Computed values

compound  space group  system  method  V/N [A^3/atom]  measured
Ge$_5$Si$_7$  P3m1, No. 156  -1% strain applied along the [1$\bar{1}$00] axis  GFN1-xTB (tight binding)  22.8  -
Ba₄ScSbTa₂O₁₂  P4/mmm  +1% strain applied along the [110] axis  GGA-PBEsol  14.3  -
cubic perovskite KTaO$_3$  -  4 GPa  DFT-LDA  12.1  KTaO3 (Pm-3m) at ambient pressure: volume = 12.69 Å³/atom (298 K, diffraction)
MoPt2Si3  Pmc21  -  GGA-PBEsol  14.5  volume = 14.57 Å³/atom (293 K, diffraction)